Calculated properties

r2SCAN+D3(BJ) gives the tin platinum telluride SnPt$_3$Te$_8$ [C2/m, no. 12] a calculated band gap of 0.0 eV.
B3PW91 gives the cesium rhodium fluoride Cs$_3$RhF$_6$ [C2/m, no. 12] (uniaxial strain ε = +1% along [010]) a calculated band gap of 4.8 eV.
PBEsol gives the sodium indium hafnium fluoride NaInHfF$_6$ [P312, no. 149] (ε$_{biax}$ = +2% in the (10-10) plane) a calculated band gap of 4.3 eV.
HSE06+D3 gives Ga$_2$InTeSe$_2$ [P3m1, no. 156] ((0001)-plane biaxial strain: +2%, cell clamped out of plane) a calculated band gap of 0.7 eV.
rVV10 predicts that C$_4$O$_2$Se$_4$ [P2$_1$/c, no. 14] (ε$_{biax}$ = +1.5% in the (010) plane) has a calculated band gap of 2.2 eV.
optB88-vdW predicts that C2N2S2 [P212121] (on the lattice of C2N2Se2) has a calculated band gap of 2.5 eV.
PBEsol gives the Ta-Mn-Ir compound TaMnIr$_2$ [Pmmm, no. 47] (ε$_{biax}$ = -0.75% in the (001) plane) (remark: not the ground state) a calculated band gap of 0.0 eV.
rev-vdW-DF2 gives CdI2-type HfSe$_2$ a calculated band gap of 0.3 eV. Experiment gives HfSe2 (P-3m1) a band gap of 1.0 eV (295 K, scanning tunnelling spectroscopy).
r2SCAN+rVV10 gives the scandium iron aluminum carbide Sc$_2$FeAlC [P4/mmm, no. 123] (at p = 6 GPa) a calculated band gap of 0.0 eV.
r2SCAN-L gives Li4OBr2 [I4/mmm] (-1% biaxial strain in the (110) plane) a calculated band gap of 5.2 eV.
PBEsol predicts that Ba2PdO3 [Immm] has a calculated band gap of 0.0 eV.
GW (G0W0@r2SCAN) predicts that C$_{11}$H$_{17}$NO$_3$ [P1, no. 1] has a calculated band gap of 7.7 eV.